Simulation summary

compound, space group, system, experiment, method, volume per atom [Å³ per atom]
hexagonal Sc6NiPt3Cu6 intermetallic, P-6, -, -, PBEsol, 16
defect chalcopyrite manganese gallium selenide, -, -0.5% uniaxial strain along [001], unstrained MnGa2Se4 (I-4): volume = 24.76 Å³/atom (diffraction), HSE06, 26
chalcopyrite ZnSnN2, I-42d, -, -, optB88-vdW, 14
LiNbO3-type magnesium titanate, -, +2.25% uniaxial strain along [1-100], unstrained MgTiO3 (R-3): volume = 10.25 Å³/atom (diffraction), PBEsol, 10
trigonal Ru2AgCu5 intermetallic, P3m1, +3% uniaxial strain along [0001], -, r2SCAN, 13
orthorhombic CoPdNi5 intermetallic, Imm2, -, -, PET-OMat-S (machine-learned potential), 11
Ag2SiSe3, Cc, at 1.5 GPa, -, PET-MAD-S 1.6 (machine-learned potential), 23
trigonal Ni4Cu5Sn3 intermetallic, P3m1, +1% biaxial strain in the (11-20) plane, -, PBEsol, 13
Mn2CrTe6, C2/m, -, -, rev-vdW-DF2, 25
orthorhombic MnPbSb2O8, Cmmm, -, -, HSE06, 13
cubic Sc3Zn intermetallic, Pm-3m, -, -, optPBE-vdW, 21
monoclinic magnesium beryllium cadmium sulfide (MgBeCd4S6), Cm, -, -, HSE06, 23
CoPd2PtTe6, R-3, at 2 GPa, -, AM05, 22
B19 VPt, Pmma, +3.6% uniaxial strain along [100], unstrained VPt (P4/mmm): volume = 14.08 Å³/atom (diffraction), PBEsol, 14
Nb2CoAl3, R-3m, -, -, r2SCAN, 15
monoclinic CdIn2SnAs3P, Cm, Cm order with 50% unlike pairs, -, PBEsol, 27